Simulation summary

Task: estimate the G0W0@r2SCAN result for CsCl-type cesium iodide (Pm-3m, cubic).
Answer: calculated E<sub>g</sub>^QP (G₀W₀) 6.33 eV
Experimentally, CsI (Pm-3m) has a band gap of 6.2 eV.

Q: What does G0W0@r2SCAN give for GaAl<sub>3</sub>O<sub>6</sub> (C2/m, monoclinic)?
A: The calculated E<sub>g</sub>^QP (G₀W₀) is 6.96 eV.
Experiment gives GaAl3O6 (alloy, R-3c) a band gap of 7.88 eV (film, XPS energy-loss onset).

Q: What does G0W0@r2SCAN give for GeAs<sub>2</sub>O<sub>7</sub> (P2<sub>1</sub>/c, monoclinic) (atoms: as cut)?
A: The calculated E<sub>g</sub>^QP (G₀W₀) is 5.99 eV.

Task: estimate the G0W0@r2SCAN result for rhombohedral Ba<sub>2</sub>BiSbO<sub>6</sub>.
Answer: calculated E<sub>g</sub>^QP (G₀W₀) 3.28 eV

Q: What does G0W0@r2SCAN give for HgGaS<sub>2</sub>Cl (Pmn2<sub>1</sub>, orthorhombic)?
A: The calculated E<sub>g</sub>^QP (G₀W₀) is 2.56 eV.

Task: estimate the G0W0@r2SCAN result for Tm<sub>7</sub>P<sub>3</sub>S<sub>6</sub> (P-31m, trigonal) (against: TiO2) (remark: 4f levels left out).
Answer: calculated E<sub>g</sub>^QP (G₀W₀) 1.40 eV

Task: estimate the G0W0@r2SCAN result for Ta<sub>4</sub>Mo<sub>2</sub>Re<sub>2</sub>O<sub>23</sub> (R32, rhombohedral).
Answer: calculated E<sub>g</sub>^QP (G₀W₀) 2.92 eV

Q: What does G0W0@r2SCAN give for KNa<sub>2</sub>BiO<sub>4</sub> (P2/c, monoclinic) (against: water)?
A: The calculated E<sub>g</sub>^QP (G₀W₀) is 3.51 eV.

Task: estimate the G0W0@r2SCAN result for Th<sub>3</sub>HfO<sub>8</sub> (Pm-3m, cubic).
Answer: calculated E<sub>g</sub>^QP (G₀W₀) 4.88 eV

Task: estimate the G0W0@r2SCAN result for PbTiO<sub>4</sub> (P2/c, monoclinic).
Answer: calculated E<sub>g</sub>^QP (G₀W₀) 2.96 eV

Task: estimate the G0W0@r2SCAN result for Y<sub>3</sub>ScO<sub>6</sub> (R-3, rhombohedral).
Answer: calculated E<sub>g</sub>^QP (G₀W₀) 6.81 eV

Q: What does G0W0@r2SCAN give for InAlTeO6 (P-31c)?
A: The calculated E<sub>g</sub>^QP (G₀W₀) is 4.77 eV.